First-principles data

VW7 [P4/mmm]
functional: DFT-HSE06
volume: 15 Å³ per atom

ordered In0.5Al3.5NP3 [Pmm2, orthorhombic], +1.2% strain applied along the [010] axis
functional: GFN1-xTB (tight binding)
volume: 20 Å³ per atom

BaLaFeTaO6 [I-4, tetragonal], -0.8% strain applied along the [100] axis
functional: PET-OMat-S (machine-learned potential)
volume: 14 Å³ per atom

C6H4F8N2O6 [P-1], -1% uniaxial strain along [100]
functional: rVV10
volume: 10 Å³ per atom
lab value: unstrained C6H4F8N2O6 (P-1): volume = 11.69 Å³/atom (293 K, diffraction)

Ni8B3C [P422], -1.2% biaxial strain in the (110) plane
functional: DFT-PBEsol
volume: 8 Å³ per atom

Sc2CoAl4Ge2 [I4/mmm], -1.2% biaxial strain in the (100) plane
functional: DFT-HSE06
volume: 16 Å³ per atom

La2SiO5 [C2/c, monoclinic], (001) plane strained biaxially by -1.5%
functional: DFT-PBEsol
volume: 16 Å³ per atom

Cs4Tl4Te4SeS [P-1]
functional: DFT-PBEsol
volume: 41 Å³ per atom

Al5N3PAs [Imm2, orthorhombic]
functional: DFT-r2SCAN
volume: 14 Å³ per atom

ordered GaAsSe1.5Te1.5 [P2/m, monoclinic]
functional: r²SCAN+D3(BJ)
volume: 25 Å³ per atom

Ag12NiIn3 [P4/mmm, tetragonal], -1.2% strain applied along the [001] axis
functional: DFT-r2SCAN
volume: 18 Å³ per atom

CaCu4SbAs [Cmmm, orthorhombic], external pressure of 6 GPa
functional: DFT-r2SCAN
volume: 16 Å³ per atom